Calculated properties

Within PET-OMat-S (machine-learned potential), PtPd2NiSi4 (Pm) is found to have a volume of 14.4 A^3/atom. spinel CdS4Y2 (Fd-3m) (+1.5% biaxial strain in the (001) plane) was studied in DFT (PBEsol), where its volume equals 24.9 A^3/atom. FeLaO3 (Pm-3m) was studied in DFT (PBEsol), where its volume equals 11.0 A^3/atom. Experiment gives FeLaO3 (Pnma) a volume of 12.14 Å³/atom (275 K, diffraction). Within DFT (r2SCAN), HfO8Ti3 (C2/m) (+0.75% uniaxial strain along [001]) is found to have a volume of 10.9 A^3/atom. As2GaIn2Sb (Imm2) (-1.5% biaxial strain in the (001) plane) was studied in DFT (PBE), where its volume equals 29.3 A^3/atom. TiO2 (P3121) (+2% biaxial strain in the (0001) plane) was studied in PET-OMAD-S+D3(BJ) (machine-learned potential), where its volume equals 17.7 A^3/atom. As measured, unstrained TiO2 (P42/mnm) has a volume of 10.41 Å³/atom (diffraction). Within DFT (PBE), Ge2MoSi6W3 (C2/m) is found to have a volume of 14.1 A^3/atom. marcasite-type OsP2 (Pnnm) (-1% uniaxial strain along [100]) was studied in DFT (PBEsol), where its volume equals 14.5 A^3/atom. In the lab, unstrained OsP2 (Pnnm) shows a volume of 14.64 Å³/atom (diffraction). double perovskite AgCs2F6In (+1.5% uniaxial strain along [001]) was studied in DFT (PBEsol), where its volume equals 18.4 A^3/atom. Within DFT (PBEsol), AlIn3N4 (C2/m) (+1% uniaxial strain along [001]) is found to have a volume of 11.6 A^3/atom. Within DFT (r2SCAN), Si8Ti5V3 (Cmmm) (+1% uniaxial strain along [001]) is found to have a volume of 13.8 A^3/atom. Co5O8Sb (R-3m) was studied in PBE+U, where its volume equals 11.2 A^3/atom. Within DFT (PBEsol), CuV2S4 (Fd-3m) is found to have a volume of 16.3 A^3/atom. Within vdW-DF-cx, β-tin Si (I41/amd) is found to have a volume of 15.5 A^3/atom. In the lab, Si (Fd-3m) shows a volume of 20.02 Å³/atom (diffraction). Within DFT (r2SCAN), GeSi7 (P-43m) (-3.6% biaxial strain in the (001) plane) is found to have a volume of 19.5 A^3/atom. H4HfV2 (I41/a) (-1% biaxial strain in the (100) plane) was studied in MACE-MPA-0 (machine-learned potential), where its volume equals 8.2 A^3/atom. Within DFT (PBE), Al5N6Sc (R32) is found to have a volume of 10.6 A^3/atom. Within PBE+D3(BJ), Lu2S2Se (P-3m1) is found to have a volume of 30.2 A^3/atom. Within DFT (PBEsol), In3N6Sc2Y (C2/m) (+0.5% biaxial strain in the (010) plane) is found to have a volume of 12.4 A^3/atom. InBi (F-43m) was studied in DFT-LDA, where its volume equals 37.2 A^3/atom. Experiment gives InBi (P4/nmm) a volume of 29.88 Å³/atom (diffraction). Br2Cl3F3 (Cm) was studied in PET-MAD-S 1.6+D3(BJ) (machine-learned potential), where its volume equals 20.9 A^3/atom. Within WC, CoRu (Pm-3m) is found to have a volume of 12.1 A^3/atom. In4Ga2P3Sb3 (Cm) (+0.8% biaxial strain in the (001) plane) was studied in DFT (PBEsol), where its volume equals 27.9 A^3/atom. MoS4W (P-6m2) (-1% biaxial strain in the (0001) plane) was studied in PBE+D3(BJ), where its volume equals 17.1 A^3/atom.